Computed values

L11 silver antimony telluride by DFT-PBEsol -> net magnetic moment μ 0.00 μB per atom
intermetallic Pt8Cd (I4/mmm, tetragonal), (301) slab by DFT-r2SCAN -> workfunction 5.44 eV
NiAs-type chromium antimonide, (10-11) slab by DFT-r2SCAN -> workfunction 4.14 eV
intermetallic Ti5In (Cmmm, orthorhombic) by DFT-r2SCAN -> net magnetic moment μ 0.00 μB per atom
Ta6C5 (tantalum carbide) (C2/m, monoclinic) by DFT-r2SCAN -> ΔEf -0.72 eV/atom
Sr2AgScO4 (strontium silver scandium oxide) (P21/c, monoclinic) by DFT-r2SCAN -> net magnetic moment μ 0.00 μB per atom
Mg2SnGeN4 (Pmn21) by DFT-r2SCAN -> modulus of elasticity in shear 78 GPa, elastic modulus 198 GPa
pilsenite (Bi4Te3) by r²SCAN+rVV10 -> modulus of elasticity in shear 22 GPa, elastic modulus 55 GPa
Mg7TiV8O16 (P-1) by DFT-HSE06 -> maximum on-site magnetic moment 2.18 μ_B, saturation magnetic polarisation Js 0.00 T, ferromagnetic stabilization energy relative to the lowest competing magnetic order -288 meV per magnetic atom
manganese monogermanide (P213, cubic) by DFT-r2SCAN -> maximum on-site magnetic moment 3.21 μ_B, saturation magnetic polarisation Js 0.00 T, absolute spin polarisation at the Fermi level 0.00 %, ferromagnetic stabilization energy relative to the lowest competing magnetic order -20 meV per magnetic atom; vs measured: ordered moment = 1.81 μB (B20, for Mn, neutron powder diffraction), saturation moment per atom = 1 μB (cubic B20 (FeSi type), ceramic, high-field magnetisation)
In24IrAs7Se24 (Cm) by r²SCAN+rVV10 -> D_calc 5.47 g/cm^3, energy relative to competing phases 94 meV per atom, atomisation energy per atom 3.32 eV/atom
Cu3AsSeS3 (Cm, monoclinic), (010) slab by DFT-r2SCAN -> Ead (intact CH4, r2SCAN) -0.16 eV
AlCdAsSe (R3m, rhombohedral), Na on the Cd site by r²SCAN+rVV10, against HSE06's band edges -> acceptor transition level relative to the valence band maximum 0.61 eV, deepest defect transition level, from the nearer of the VBM and CBM 0.61 eV
HgCd2Te3 (mercury cadmium telluride) (Cc, monoclinic), neutral Cd vacancy by r²SCAN+rVV10 -> total magnetic moment difference (cell with one vacancy minus perfect cell) 0.00 μ_B
intermetallic Hf4AgZn (P4/mmm, tetragonal) by DFT-r2SCAN -> D_calc 12.28 g/cm^3, energy relative to competing phases -1 meV per atom, atomisation energy per atom 5.12 eV/atom, total DOS at the Fermi energy 0.51 per eV per atom
cobalt hydrogencyanamide (Pnnm, orthorhombic) by r²SCAN+rVV10 -> splitting between the lowest and next conduction bands at the conduction band minimum 0.38 eV, smallest energy separation to the next band among states near the valence band maximum 0.00 eV, mh* along the lightest direction 2.88 m0, highest hole effective mass in any crystal direction 4.69 m0, energy separation between the VBM and the opposite-spin valence band edge 0.22 eV, separation ΔE between the top valence band and the next lower band at the hole band edge 0.63 eV